According to an optimally tuned hybrid with spin-orbit coupling, SrSiN2 (P21/c) has a calculated band gap of 4.72 eV. As measured, it has a band gap of 4.2 eV (powder, diffuse reflectance).

At the HSE level, HgCdTe2 (I-42d) shows a calculated band gap of 0.69 eV.

At the HSE level, Gd3FeO6 (Cmc21) shows a calculated band gap of 4.35 eV.

According to HSE, ullmannite-type BiIrS has a calculated band gap of 1.41 eV.

According to HSE, Au3AsS4 (Pmn21) has a calculated band gap of 2.19 eV.

According to HSE, CdIn4Sb4Se (Cm) has a calculated band gap of 0.38 eV.

According to r²SCAN, La2Pt3Si (R-3m) has a calculated band gap of 0.00 eV.

At the DD-r2SCANH with spin-orbit coupling level, tristrontium aluminate (I4/mmm) shows a calculated band gap of 5.09 eV. When Sr3Al2O6 (Pa-3) is measured, the band gap is 6.3 eV.

According to HSE, Ag2CdSnSe2S2 (C2) has a calculated band gap of 1.02 eV.

At the r²SCAN level, Hf2TcAl (P4/mmm) shows a calculated band gap of 0.00 eV.

At the r²SCAN level, Y2MgO (R-3m) shows a calculated band gap of 0.00 eV.

At the r²SCAN level, CaNi9Si2 (I41/amd) shows a calculated band gap of 0.00 eV.